DFT results

Mn2Nb5 [R-3m, rhombohedral] was studied in optB88-vdW, where its calculated band gap equals 0.00 eV.
Within hybrid DFT (HSE06), GaAl3N3P [Amm2, orthorhombic] is found to have an average volume per atom of 12.7 A^3/atom.
Within HSE06+D3(BJ), SnSTe [P21/c, monoclinic] is found to have a calculated band gap of 1.46 eV.
Within optB88-vdW, Sn4SSe2Te [C2/m] is found to have an average volume per atom of 29.4 A^3/atom.
Within DFT (PBEsol), AuPt2Zn [I-4m2, tetragonal] is found to have a bulk modulus of 211 GPa.
Ba2BeN2 [I4/mmm, tetragonal] (+1.5% uniaxial strain along [100]) was studied in PBEsol+D3(BJ), where its lowest zone-centre optic mode frequency (negative when imaginary) equals 55.69 1/cm.
FeSi [Pm-3m] (at 6 GPa) was studied in DFT (PBEsol) (remark: without LO-TO splitting), where its highest-frequency Γ mode without LO–TO splitting equals 350 1/cm. Measurements on FeSi (cubic B20, P213) at ambient pressure find a highest zone-centre phonon of 436 cm⁻¹ (Raman scattering).
Sr2Ag2HfSe5 [C2/m] was studied in WC (remark: doubtful: it includes the strain energy of another functional's geometry), where its formation energy per atom equals -1.22 eV atom⁻¹.